Calculations on SnGe2N4 [Imma, no. 74] with r²SCAN+rVV10 yield a volume per atom of 10.9 A^3/atom.
Calculations on InGaNAs [P3m1] (-1% biaxial strain in the (11-20) plane) with DFT (r2SCAN) yield a volume per atom of 18.7 A^3/atom.
Calculations on HgSiNP [P3m1] with DFT-PBE yield a volume per atom of 17.7 A^3/atom.
Calculations on IrCo2 [P-3m1] (-2.4% uniaxial strain along [0001]) with DFT (LDA) (remark: not the ground state) yield a volume per atom of 11.4 A^3/atom.
Calculations on Ta6CN2 [C2/m] (+1.2% biaxial strain in the (001) plane) with PET-OMat-S (machine-learned potential) yield a volume per atom of 13.8 A^3/atom.
With MACE-MPA-0 (machine-learned potential), we obtain for Rh2Pt [R32, no. 155] a volume per atom of 14.6 A^3/atom.
With MACE-MPA-0 (machine-learned potential), we obtain for Na2ZnSiO4 (sodium zinc orthosilicate) [Pc, no. 7] a volume per atom of 13.1 A^3/atom. When Na2ZnSiO4 (Pc) is measured, the volume is 12.51 Å³/atom (diffraction).
Calculations on Ru4GeSi [P-6m2] (at 6 GPa) with DFT-PBEsol yield a volume per atom of 13.1 A^3/atom.
Calculations on ordered CdSe0.25Te0.75 [Cc, no. 9] with bond-order (force field) yield a volume per atom of 32.3 A^3/atom.
Calculations on ordered Si0.5Ge0.5 [P63/mmc, no. 194] with SevenNet-l3i5 (machine-learned potential) yield a volume per atom of 18.0 A^3/atom.
With DFT (r2SCAN), we obtain for InAlO3 [R-3c, no. 167] a volume per atom of 9.9 A^3/atom.
Calculations on GeSi4 [R3m] (+2% uniaxial strain along [0001]) with DFT-PBE yield a volume per atom of 21.3 A^3/atom.